First-principles data

We ran DFT-r2SCAN on scheelite-type AgReO4 (lattice fixed to that of NaReO4) and found that its avg. NN distance at the Ag site (8 neighbors) is 2.543 Å.
We ran PET-OMAD-S (machine-learned potential) on cubic Na2S (+2% (001) biaxial strain, out-of-plane dimension fixed) and found that its total energy per atom referenced to zero strain is 3.777 meV atom⁻¹ and its mean in-plane stress σ∥ (positive = tensile) is 1.304 GPa.
As measured, TaB2 (P6/mmm) has a Debye temperature of 452 K (calorimetric, low-temperature heat capacity). We ran PET-OMAD-S (machine-learned potential) on AlB2-type TaB2 (P6/mmm) and found that its elastic stiffness c44 is 222.1 GPa, its Poisson's ratio νH in the Hill approximation is 0.223, its speed of sound (longitudinal, polycrystalline) is 6.414 km s⁻¹, its S-wave velocity of the polycrystalline material is 3.829 km s⁻¹ and its θD from the mean sound velocity is 605.7 K.
When Ga2InAs2Sb (I-4m2) is calculated with DFT-PBEsol, the theoretical density is 5.499 g cm⁻³, the average distance from each atom to its closest neighbor is 2.540 Å, the lattice parameter along the a axis is 4.209 Å, the c-axis length is 17.93 Å and the avg. NN distance at the In site (4 neighbors) is 2.627 Å.
We ran DFT-PBE on Be2C (Fm-3m) (-0.8% equibiaxial strain in (001)) and found that its computed band-gap energy is 1.1 eV.
Experimentally, LaMg (Pm-3m) has a volume of 31.17 Å³/atom (diffraction). When B2 LaMg is calculated with WC, the volume is 30 A^3/atom.
When antiperovskite Sr3NSb is calculated with DFT-PBE, the enthalpy of formation is -0.9 eV per atom.
When YScIn2N4 (R3m) is calculated with PET-OMat-S+D3(BJ) (machine-learned potential) (remark: without LO-TO splitting), the top zone-centre optical mode is 598 cm^-1.